* InBN2 (P-6m2): rev-vdW-DF2 formation energy 1.10 eV/atom
* ordered Ge0.7Si0.3 (R3m): PET-MAD-S 1.6 (machine-learned potential) formation energy 0.01 eV/atom
* Ga5Al2P2As5 (R3m): PET-MAD-S 1.6+D3(BJ) (machine-learned potential) formation energy -0.51 eV/atom
* SrSnP (P4/nmm): SevenNet-l3i5 (machine-learned potential) formation energy -0.76 eV/atom
* AuAg2Cu2In7 (P2): LAK (remark: doubtful: it includes the strain energy of another functional's geometry) formation energy 0.04 eV/atom
* ZrPt3Se5Te3 (P3m1): r2SCAN meta-GGA (remark: doubtful: it includes the strain energy of another functional's geometry) formation energy -0.70 eV/atom
* Pb2NbRuO6 (P4/mmm): r2SCAN meta-GGA formation energy -1.75 eV/atom
* MgCl2, two-dimensional structure: WC formation energy -1.95 eV/atom
* B1 RbF: r2SCAN meta-GGA formation energy -2.89 eV/atom [lab value: formation enthalpy -557.7 kJ/mol (298 K)]
* MnHfF6 (Fm-3m): DFT-LDA (remark: doubtful: it includes the strain energy of another functional's geometry) formation energy -3.41 eV/atom
* GdAg3Br6 (R-3): PBE+U formation energy -1.25 eV/atom
* MgZnAs2O7 (C2/m), C2 atomic arrangement with 67% mixed pairs: PBEsol+D3 (remark: doubtful: it includes the strain energy of another functional's geometry) formation energy -1.63 eV/atom
* AgCu2In (Pm): TPSS (remark: doubtful: it includes the strain energy of another functional's geometry) formation energy 0.03 eV/atom
* CoAu2InSb (P3m1): SevenNet-l3i5 (machine-learned potential) formation energy 0.18 eV/atom
* hexagonal K3Sb: r2SCAN meta-GGA formation energy -0.55 eV/atom [lab value: formation enthalpy -180 kJ/mol (298 K, thermochemical tables)]
* MnCoV4O8 (I-4): PBE+U formation energy -2.33 eV/atom
* GeAs2S2Te2 (Imm2): PET-OMat-S (machine-learned potential) formation energy 0.04 eV/atom
* ordered Sn0.75Si0.25 (R3m): PET-MAD-S 1.6 (machine-learned potential) formation energy 0.13 eV/atom
* TaW5N6 (Pm): PET-OMat-S (machine-learned potential) formation energy -0.38 eV/atom
* SnGe3S2Se2, two-dimensional structure: MACE-MPA-0 (machine-learned potential) formation energy -0.27 eV/atom
* YTaO2S2 (R-3m): GGA-PBEsol formation energy -2.05 eV/atom
* V2S2SeTe (P3m1): PBE+D3(BJ) formation energy -0.74 eV/atom
* Ga2Ni2Sn (P4/mbm): r2SCAN meta-GGA (remark: doubtful: it includes the strain energy of another functional's geometry) formation energy -0.07 eV/atom
* CuIn5Se8 (F-43m): DFT-LDA formation energy -0.46 eV/atom